Computed values

Hf3VO8 (hafnium vanadium oxide) (No. 71) | PET-OMat-S (machine-learned potential) | volume 12.1 Å³/atom
Mn3AgZn4 (Cmmm) | WC | volume 13.5 Å³/atom
HfZrTiN3 (hafnium zirconium titanium nitride) (No. 44), +1.5% axial strain in the [100] direction | DFT (PBEsol) | volume 11.0 Å³/atom
inverse spinel Cd2SnO4 (No. 74) | MACE-MPA-0 (machine-learned potential) | volume 14.6 Å³/atom; vs lab value: Cd2SnO4 (Pbam): volume 12.51 Å³/atom (diffraction)
HfSi2O6 (No. 5), biaxial ε∥ = +1.6%, (001) plane | DFT (PBE) | volume 16.6 Å³/atom
Na-Mg-Bi compound NaMgBi (No. 129) | PBEsol+D3(BJ)-ATM | volume 26.9 Å³/atom
Mg3ZnSi2O8 (No. 166) | DFT (PBEsol) | volume 9.5 Å³/atom
ordered Mg0.4Zn0.6O (No. 8), biaxial ε∥ = -1.5%, (001) plane | rigid-ion Morse (force field) | volume 11.7 Å³/atom
LiV8O13 (lithium vanadium oxide) (No. 1) | PBE+U | volume 11.8 Å³/atom
GeSiN2O (No. 9) | PET-OMAD-S (machine-learned potential) | volume 12.9 Å³/atom
KLiO8Br2 (R-3m), at 5 GPa | PET-MAD-S 1.6 (machine-learned potential) | volume 12.6 Å³/atom
HfNbN2 (P4/mmm) | DFT-LDA | volume 10.7 Å³/atom